formula & symmetry & functional & result & measured \\
\hline
InGa3P2Bi2 & Amm2 & GAM & formation energy 0.03 eV/atom & - \\
KSnSb & P3m1 & PBEsol+D3 & volume 34.6 Å³/atom & KSnSb (P63mc): volume = 35.89 Å³/atom (diffraction) \\